{"formula": "orthorhombic HfAu₄Ga", "sg": "Cmmm, #65", "xc": "PBEsol+SOC", "calculated energy band gap [eV]": 0.0}
{"formula": "tetragonal Ba₄SbTe₂Cl", "sg": "I4/mmm, #139", "xc": "hybrid DFT (HSE06)", "calculated energy band gap [eV]": 1.2}
{"formula": "tetragonal Ta₂V₂WMo", "sg": "P4mm, #99", "xc": "DFT-PBEsol", "V/N [Å³/atom]": 15}
{"formula": "cubic ScHfMo₄", "sg": "F4̄3m, #216", "xc": "SCAN", "electronic density of states near the Fermi level (within about 0.2 eV) [states/eV per atom]": 0.702}
{"formula": "rhombohedral Ge₂Si₂C", "sg": "R3m, #160", "case": "(0001) in-plane biaxial strain of +2.4%", "xc": "GFN1-xTB (tight binding)", "V/N [Å³/atom]": 19}
{"formula": "monoclinic SrCuIn", "sg": "C2/m, #12", "xc": "vdW-DF-cx", "remark": "doubtful: it relaxed to a cell whose proportions differ from the given one's by over 8%", "electronic density of states near the Fermi level (within about 0.2 eV) [states/eV per atom]": 0.533}
{"formula": "tetragonal ordered RuGa₀.₅Al₀.₅", "sg": "P4/mmm, #123", "xc": "DFT (r2SCAN)", "B_0 [GPa]": 226}
{"formula": "monoclinic CsRbSn₂O₃", "sg": "C2, #5", "xc": "DFT (r2SCAN)", "m_h* (harmonic average over directions) [m_e]": 0.344}
{"formula": "orthorhombic CFC-13", "sg": "Cmc2₁, #36", "case": "under 8 GPa pressure", "xc": "MACE-MPA-0+D3(BJ) (machine-learned potential)", "remark": "without LO-TO splitting", "highest Γ-point phonon frequency [cm^-1]": 1081}
{"formula": "orthorhombic Re₂CoSn₃", "sg": "Cmmm, #65", "xc": "DFT (r2SCAN)", "cell parameter a [Å]": 5.284, "length of lattice vector b [Å]": 9.738, "c-axis length [Å]": 4.478, "mass density [g/cm3]": 11.35, "⟨d_NN⟩ [Å]": 2.659, "mean nearest-neighbour (NN) distance of cobalt for a coordination number of 10 [Å]": 2.713}
{"formula": "tetragonal Sc₃HgGa₂", "sg": "P4/mmm, #123", "xc": "hybrid DFT (HSE06)", "formation enthalpy [eV/atom]": -0.6}
{"formula": "trigonal Al₃BAs₃Sb", "sg": "P3m1, #156", "xc": "DFT (r2SCAN)", "mass density [g/cm3]": 4.104, "⟨d_NN⟩ [Å]": 2.389, "cell parameter a [Å]": 3.943, "c-axis length [Å]": 13.17, "⟨d_NN⟩ (As site, 4-fold coordination) [Å]": 2.423}
{"formula": "tetragonal VCuZn₆", "sg": "P4/mmm, #123", "xc": "DFT (r2SCAN)", "electronic density of states near the Fermi level (within about 0.2 eV) [states/eV per atom]": 0.382}
{"formula": "tetragonal TaV₂Mo₅", "sg": "I4/mmm, #139", "xc": "PET-OMAD-S (machine-learned potential)", "stiffness matrix element C44 [GPa]": 50.45, "Poisson's ratio (Hill)": 0.360, "polycrystalline P-wave velocity [km s⁻¹]": 5.515, "speed of sound (shear waves, polycrystal) [km s⁻¹]": 2.580, "θ_D from elastic constants [K]": 351.1}
{"formula": "rhombohedral TiNiSi₄", "sg": "R3̄m, #166", "case": "[112̄0] axis strained by +1.5%, remaining dimensions unchanged", "xc": "DFT (r2SCAN)", "⟨d_NN⟩ [Å]": 2.356, "shortest bond length from Si to its first coordination sphere [Å]": 2.272, "longest Si–neighbour distance in the first coordination sphere [Å]": 2.984}
{"formula": "rhombohedral Hf₃CN", "sg": "R3m, #160", "xc": "HISS", "electronic density of states near the Fermi level (within about 0.2 eV) [states/eV per atom]": 0.346}
{"formula": "tetragonal Sc₂ZrAlN", "sg": "P4/mmm, #123", "xc": "DFT-PBEsol", "remark": "without LO-TO splitting", "highest Γ-point phonon frequency [cm^-1]": 564}
{"formula": "TaAsP", "sg": "P-1", "xc": "PET-MAD-S 1.6 (machine-learned potential)", "highest phonon frequency at q = 0 for the cell used in the calculation [cm^-1]": 349.5}
{"formula": "orthorhombic Ti₃B₄", "sg": "Immm, #71", "xc": "DFT-PBEsol", "electronic density of states near the Fermi level (within about 0.2 eV) [states/eV per atom]": 0.346}
{"formula": "tetragonal cadmium silicon phosphide", "sg": "I4̄2d, #122", "case": "uniaxial [100] strain of +1.5%", "xc": "hybrid DFT (HSE06)", "c-axis length [Å]": 10.41, "mass density [g/cm3]": 3.937, "⟨d_NN⟩ [Å]": 2.336, "shortest bond length from Si to its first coordination sphere [Å]": 2.255, "longest Si–neighbour distance in the first coordination sphere [Å]": 2.260, "average strain perpendicular to the loading direction [%]": -0.505, "experimental value": "unstrained CdSiP2 (chalcopyrite, I-42d): density 4 g/cm³; unstrained CdSiP2 (tetragonal, I-42d): a = 5.678, c = 10.423 Å"}
{"formula": "BaPbO3", "sg": "C2/m", "xc": "DFT (r2SCAN)", "static dielectric constant ε_0": 14}
{"formula": "monoclinic Cd₄SnGeO₈", "sg": "C2/m, #12", "xc": "r2SCAN+D3(BJ)", "remark": "doubtful", "static dielectric constant ε_0": 12}
{"formula": "rutile-type iridium oxide", "xc": "DFT (r2SCAN)", "electronic density of states near the Fermi level (within about 0.2 eV) [states/eV per atom]": 0.479, "Drude plasma energy ħω_p averaged over directions [eV]": 3.900, "Drude plasma frequency for light polarized in the basal plane [eV]": 4.218, "c-axis unscreened plasma energy [eV]": 3.172, "⟨ρλ⟩ (orientational average) [10⁻¹⁶ Ω m²]": 12.09, "product of resistivity and electron mean free path in the ab plane [10⁻¹⁶ Ω m²]": 10.77}
{"formula": "orthorhombic Li₂ZrGeN₂O₂", "sg": "Pmm2, #25", "xc": "r2SCAN+D3(BJ)", "direction-averaged optical dielectric constant": 5.848, "orientationally averaged refractive index in the long-wavelength limit": 2.418}
{"formula": "monoclinic Zn₂Cd₂SeTe₃", "sg": "C2, #5", "xc": "DFT-PBEsol", "m_h* (harmonic average over directions) [m_e]": 0.160, "shear modulus (VRH average) [GPa]": 19.01, "isotropic Young's modulus in the Voigt–Reuss–Hill (VRH) scheme [GPa]": 50.40, "Poisson's ratio (Hill)": 0.326, "polycrystalline P-wave velocity [km s⁻¹]": 3.566}
{"formula": "orthorhombic Ta₂NbW₅", "sg": "Pmm2, #25", "xc": "hybrid DFT (HSE06)", "formation enthalpy [eV/atom]": 0.1}
{"formula": "cubic TaRu₂In", "sg": "Fm3̄m, #225", "xc": "DFT-PBEsol", "electronic density of states near the Fermi level (within about 0.2 eV) [states/eV per atom]": 0.161, "Fermi-surface average of v_F [10⁵ m/s]": 2.766}
{"formula": "orthorhombic TaTiN₂", "sg": "Pmma, #51", "xc": "optB86b-vdW", "electronic density of states near the Fermi level (within about 0.2 eV) [states/eV per atom]": 0.475}
{"formula": "rhombohedral BaCaS₂O₈", "sg": "R3̄, #148", "xc": "DD-r2SCANH", "calculated direct band gap [eV]": 10.45}
{"formula": "trigonal PbAg₂Se₂", "sg": "P3̄m1, #164", "xc": "BLYP", "remark": "doubtful", "m_h* (harmonic average over directions) [m_e]": 0.879}
{"formula": "B-Ta2O5", "sg": "C2/c", "case": "-1% biaxial strain in the (001) plane", "xc": "PET-OMAD-S (machine-learned potential)", "V/N [Å³/atom]": 12, "experimental value": "unstrained Ta2O5 (Pmmm): volume 12.73 Å³/atom (diffraction)"}
{"formula": "tetragonal ScTi₂Al₄", "sg": "I4/mmm, #139", "xc": "PET-MAD-S 1.6 (machine-learned potential)", "V/N [Å³/atom]": 18}